Simulation summary

double perovskite Sr2AlNbO6 | DFT-PBEsol | unit-cell parameter a: 7.765 Å [measured: a = 7.786 Å (experimental cell edge)]
SrBi2S4 in R-3m, #166, Sb_Bi defect, 1 in 8 | r2SCAN+D3(BJ) | unit-cell parameter a: 4.081 Å | lattice parameter c: 38.36 Å | average distance from the impurity site to the 6 nearest atoms: 2.852 Å | relative change in mean atomic volume: -0.447 %
InGaAl2P4 in P222_1, #17 | DFT-r2SCAN | unit-cell parameter a: 5.594 Å | b: 11.11 Å | lattice parameter c: 5.580 Å
HBiSe2O6 in Cmc2_1, #36, Ge_Bi defect, 1 in 4 | rVV10 | unit-cell parameter a: 5.660 Å | b: 6.928 Å | lattice parameter c: 17.45 Å | average distance from the impurity site to the 5 nearest atoms: 2.069 Å | relative change in mean atomic volume: -0.088 %
Pb8S3SeTe4 in R-3m, Ga substituting for Pb (next to 2 S, 1 Se and 3 Te), 1 in 16 | DFT-r2SCAN | unit-cell parameter a: 8.855 Å | lattice parameter c: 21.63 Å | average distance from the impurity site to the 6 nearest atoms: 2.965 Å | relative change in mean atomic volume: -0.899 %
Mg2Ir5B2Ge in P4/mbm, #127, Ga_Ge defect, 1 in 4 | DFT-r2SCAN | unit-cell parameter a: 9.399 Å | lattice parameter c: 2.925 Å | average distance from the impurity site to the 8 nearest atoms: 2.586 Å | relative change in mean atomic volume: -0.018 %
4H(a)-TaSe2, Pt_Ta defect (site 3 of 3), 6.25% Pt | r2SCAN+D3(BJ) | unit-cell parameter a: 3.442 Å | lattice parameter c: 25.69 Å | average distance from the impurity site to the 6 nearest atoms: 2.620 Å | relative change in mean atomic volume: -0.332 %
Cd7ZnS8 in Imm2, #44 | DFT-r2SCAN | unit-cell parameter a: 7.721 Å | b: 10.75 Å | lattice parameter c: 7.739 Å
MgCdTe2 in Pmc21, Se substituting for Te (site 1 of 2), 3.12% Se | DFT-HSE06 | unit-cell parameter a: 4.600 Å | b: 7.945 Å | lattice parameter c: 7.511 Å | average distance from the impurity site to the 4 nearest atoms: 2.659 Å | relative change in mean atomic volume: -0.715 %
Ge7Si in P2_1/m, #11, P_Si defect, 1 in 6 | DFT-r2SCAN | unit-cell parameter a: 9.462 Å | b: 4.010 Å | lattice parameter c: 9.453 Å | average distance from the impurity site to the 4 nearest atoms: 2.397 Å | relative change in mean atomic volume: -0.062 %
KSnSb in P6_3mc, #186 | DFT-r2SCAN | unit-cell parameter a: 4.416 Å | lattice parameter c: 13.10 Å [measured: a = 4.352, c = 13.14 Å (298 K, powder XRD)]
fergusonite LaNbO4 in C2/c, #15, Ag_Nb defect, 1 in 4 | DFT-HSE06 | unit-cell parameter a: 7.155 Å | b: 11.38 Å | lattice parameter c: 5.127 Å | average distance from the impurity site to the 4 nearest atoms: 1.975 Å | relative change in mean atomic volume: -1.626 %
ZrCo2Zn in P4/mmm | DFT-r2SCAN | unit-cell parameter a: 4.028 Å | lattice parameter c: 3.288 Å
Hf2S3Se in P3m1, #156 | r2SCAN+D3(BJ) | unit-cell parameter a: 3.652 Å | lattice parameter c: 11.91 Å
Ti3Ni4 in R-3, Zr substituting for Ti, 1 in 12 | DFT-r2SCAN | unit-cell parameter a: 11.24 Å | lattice parameter c: 5.017 Å | average distance from the impurity site to the 10 nearest atoms: 2.709 Å | relative change in mean atomic volume: 1.704 %
TaRu, (010) film, about 10 Å thick | DFT-PBEsol | unit-cell parameter a: 3.012 Å | b: 6.094 Å | average distance from each atom to its closest neighbor: 2.639 Å | thickness t measured between outermost atomic centres: 9.494 Å
ScZn3InO6 in R3m, #160, Zr_In defect, 1 in 4 | DFT-r2SCAN | unit-cell parameter a: 3.369 Å | lattice parameter c: 41.87 Å | average distance from the impurity site to the 6 nearest atoms: 2.139 Å | relative change in mean atomic volume: 0.665 %
Cs2AgBiCl6 double perovskite in Fm-3m, #225, Pb_Ag defect, 1 in 4 | DFT-r2SCAN | unit-cell parameter a: 10.95 Å | average distance from the impurity site to the 6 nearest atoms: 2.781 Å | relative change in mean atomic volume: 4.154 %
1T-NbS2, Zn_Nb defect, 1 in 9 | r2SCAN+D3(BJ) | unit-cell parameter a: 3.406 Å | lattice parameter c: 5.827 Å | average distance from the impurity site to the 6 nearest atoms: 2.494 Å | relative change in mean atomic volume: 1.216 %
NbFe4Rh in F-43m, #216, Mo_Nb defect, 1 in 4 | DFT-PBEsol (remark: doubtful) | unit-cell parameter a: 6.600 Å | average distance from the impurity site to the 16 nearest atoms: 2.749 Å | relative change in mean atomic volume: -1.051 %
Sc2Fe3Ir in R-3m | DFT-r2SCAN | unit-cell parameter a: 4.998 Å | lattice parameter c: 12.70 Å
Mn5FeGe3 in P6_3/mcm, #193, Co_Mn defect (11-fold site), 1 in 20 | DFT-PBEsol | unit-cell parameter a: 7.112 Å | lattice parameter c: 4.949 Å | average distance from the impurity site to the 11 nearest atoms: 2.540 Å | relative change in mean atomic volume: -0.598 %
LiCu2SbSe4 in I-42m, #121, Pb_Sb defect, 1 in 4 | DFT-r2SCAN | unit-cell parameter a: 5.751 Å | lattice parameter c: 11.40 Å | average distance from the impurity site to the 4 nearest atoms: 2.672 Å | relative change in mean atomic volume: 0.259 %
Ba2YbTaO6 in I4/mmm, #139 | DFT-r2SCAN | unit-cell parameter a: 5.945 Å | lattice parameter c: 8.408 Å